Computed values

[HSE06@PBE] HfZrO4 in Pc, +1% biaxial strain in the (010) plane, other dimensions held: computed band gap = 5.7 eV
[GW (G₀W₀@PBE)] cubic BaCl2 in Fm-3m, +0.5% uniaxial strain along [001]: computed smallest direct gap = 7.952 eV
[PBEsol] rhombohedral V2Te3 in #148, -2% (0001) biaxial strain: density of states within about 0.2 eV of the Fermi level = 1.115 states/eV per atom, spin polarisation near the Fermi level = 73.37 %, largest spin moment on one atom = 1.940 μB
[PET-MAD-S 1.6 (machine-learned potential)] Ti3Nb2Al11 in P4mm: energy of formation = -0.4 eV/atom
[PBE] tetragonal Ba3Mo2O7 in #139 (remark: doubtful: it includes the strain energy of another functional's geometry): energy of formation = -2.4 eV/atom
[GFN1-xTB (tight binding)] niobium disulfide (NbS2), sheet: density of states at the Fermi level = 1.796 states/eV per atom
[PBE] rhombohedral LaYAl2O6 in #155, -2.4% (0001) biaxial strain: strain normal to the (0001) plane = 1.211 %
[PBEsol] hexagonal MoPtS4 in #187, ε_[11-20] = +1.6%, uniaxial: computed band gap = 0.0 eV
[r²SCAN] cubic perovskite strontium stannate: volume = 13 Å³/atom; vs measured: SrSnO3 (Pnma): volume = 13.07 Å³/atom (diffraction)
[PBE] hexagonal NbW2MoSe8 in #187, -4.5% (0001) biaxial strain: density of states within about 0.4 eV of the Fermi level = 0.264 states/eV per atom
[PET-OMat-S (machine-learned potential)] tetragonal KGdCr2O6 in #123, -4.5% (001) biaxial strain: volume = 11 Å³/atom
[PBEsol] orthorhombic InB2N3 in #36, +0.75% (100) biaxial strain: volume = 8 Å³/atom
[PBE] ZrNb2N3 in Immm, -2.4% biaxial strain in the (100) plane: density of states within about 0.2 eV of the Fermi level = 0.400 states/eV per atom, energy relative to the unstrained cell = 23.45 meV/atom, mean in-plane stress, positive in tension = -13.20 GPa
[MACE-MPA-0 (machine-learned potential)] CoPd2Mn in Cm: volume = 14 Å³/atom
[PET-OMat-S (machine-learned potential)] trigonal Tl2LiInCl6 in #164, ε_[0001] = +2%, uniaxial: volume = 29 Å³/atom
[PBE] tetragonal niobium arsenide (NbAs) in #109: bulk modulus = 163 GPa; vs measured: bulk modulus = 180 GPa (tetragonal, high-pressure XRD)
[PBE+D3(BJ)] monoclinic In2SeS in #6, ε_[100] = -3%, uniaxial: lattice constant a = 6.642 Å, lattice constant b = 4.001 Å, lattice constant c = 8.605 Å, density = 5.161 g/cm³, mean distance to the nearest neighbour = 2.557 Å, shortest distance from Se to its first shell of neighbours = 2.636 Å
[PBEsol] CdI2, sheet, +1.5% biaxial strain in its plane: ionization energy = 6.4 eV
[PBEsol] monoclinic titanium dioxide (TiO2) in #5: density = 1.788 g/cm³, mean distance to the nearest neighbour = 1.812 Å, lattice constant a = 8.651 Å, lattice constant b = 13.58 Å, lattice constant c = 5.532 Å, β of the conventional cell = 114.1 °; vs measured: TiO2 (rutile, P42/mnm): density = 4.25 g/cm³ (from X-ray cell)
[LDA] hexagonal zirconium nitride (ZrN) in #194, ε_[11-20] = +1.5%, uniaxial: computed band gap = 0.0 eV; vs measured: unstrained ZrN (NaCl type, Fm-3m): band gap = 0 eV (a metal, no gap)
[PBEsol] trigonal Ga2AlAs3 in #156, ε_[11-20] = +1%, uniaxial: energy relative to the unstrained cell = 0.728 meV/atom, uniaxial stress, positive in tension = 1.058 GPa
[r²SCAN] TaWO5 in Amm2, on the lattice of RuWO5: density of states within about 0.2 eV of the Fermi level = 0.309 states/eV per atom
[r²SCAN] hexagonal Na3Sb in P63/mmc: lattice constant a = 5.320 Å, lattice constant c = 9.473 Å, density = 2.728 g/cm³, mean distance to the nearest neighbour = 3.111 Å, shortest distance from Sb to its first shell of neighbours = 3.072 Å, longest distance from Sb to its first shell of neighbours = 3.457 Å; vs measured: a = 5.366 Å, density = 2.68 g/cm³ (hexagonal, calculated from X-ray cell)
[PET-OMAD-S (machine-learned potential)] tetragonal platinum digermanide (PtGe2) in #139: energy relative to the Pnnm structure = 367.7 meV/atom